ice VIII (H2O) (I41/amd): theory against experiment

Lattice constant a: calculated: PBE+D3(BJ) 4.7 Å | measured: 4.8 Å (ice VIII, 110 K); 4.678 Å (diffraction)
Volume: calculated: MACE-MPA-0+D3(BJ) (machine-learned potential) 6.677 Å³/atom; DFT (LDA) 5.261 Å³/atom; PBE+D3(BJ) 6.228 Å³/atom; r2SCAN0 6.32 Å³/atom; CHGNet 0.3.0+D3(BJ) (machine-learned potential) 6.273 Å³/atom; revPBE+D3 5.674 Å³/atom; SevenNet-0+D3(BJ) (machine-learned potential) 6.204 Å³/atom; rev-vdW-DF2 6.33 Å³/atom; DFT (r2SCAN) 6.32 Å³/atom | measured: 6.20 Å³/atom (diffraction)